Calculations on Ti2Ta2Co5Ni in P4mm, no. 99 (+1% uniaxial strain parallel to [001]) with PBEsol yield a lattice constant a of 2.999 Å, a lattice constant c of 14.13 Å, a density of 10.60 g/cm³, a mean distance to the nearest neighbour of 2.523 Å, a shortest distance from Ni to its first shell of neighbours of 2.459 Å and a longest distance from Ni to its first shell of neighbours of 2.561 Å.
With PBE+D3(BJ), we obtain for ZrPtS2Se2 in P3m1, no. 156 (under +1.5% shear between [0001] and [1-100]) an energy relative to the unstrained cell of 0.151 meV/atom and a shear stress of 0.143 GPa.
With WC, we obtain for a two-dimensional structure of HfNbSe2Te2 a density of states within about 0.2 eV of the Fermi level of 0.531 states/eV per atom.
Calculations on PtRuGeSi in Pmc21 with r²SCAN (remark: doubtful) yield a density of states within about 0.2 eV of the Fermi level of 0.077 states/eV per atom.
Calculations on KCrS2 in R-3m (spins alternating (10-10) planes) with r²SCAN yield a volume of 20.3 Å³/atom. When KCrS2 (R-3m) is measured, the volume is 19.99 Å³/atom (diffraction).
With PBE, we obtain for CdGeAs2 in Amm2 (-1% biaxial strain in the (001) plane) a volume of 26.6 Å³/atom.
With PET-OMat-S (machine-learned potential), we obtain for CsCl-type LiAg in Pm-3m, no. 221 (+2% uniaxial strain parallel to [110]) a volume of 16.2 Å³/atom. In the lab, unstrained LiAg (Pm-3m) shows a volume of 15.90 Å³/atom (diffraction).
Calculations on AgPb3 in I4/mmm, no. 139 with PBE yield a volume of 28.7 Å³/atom.
Calculations on HfZr3S8 in P-4m2, no. 115 with LDA (remark: doubtful) yield a hole mass (harmonic mean over directions) of 0.328 m_e.
With rev-vdW-DF2, we obtain for Fe2SeTe in P4mm, no. 99 (-3.6% (001) biaxial strain) a strain normal to the (001) plane of 4.070 %.
Calculations on YPbPS in P4/mmm, no. 123 (-1.2% (001) biaxial strain) with PBE yield a lattice constant a of 4.057 Å, a lattice constant c of 5.853 Å, a density of 6.192 g/cm³, a mean distance to the nearest neighbour of 2.868 Å, a shortest distance from S to its first shell of neighbours of 2.868 Å and a longest distance from S to its first shell of neighbours of 2.927 Å.
Calculations on LuTaO4 in C2 with r²SCAN (remark: doubtful: it includes the strain energy of another functional's geometry) yield a formation energy of -3.45 eV/atom.
Calculations on Al6Te2Se3S in Cm, no. 8 with r²SCAN+D3(BJ) yield a volume of 26.9 Å³/atom.
With PET-OMat-S (machine-learned potential), we obtain for Ge5SiN8 in Pm, no. 6 a volume of 12.3 Å³/atom.
With PBE, we obtain for kagome FeSn in P6/mmm, no. 191 (remark: not the ground state) a volume of 18.0 Å³/atom. Measurements on it find a volume of 18.15 Å³/atom (diffraction).
Calculations on ZrTaC2 in P4/mmm, no. 123 with optB86b-vdW yield a bulk modulus of 280 GPa.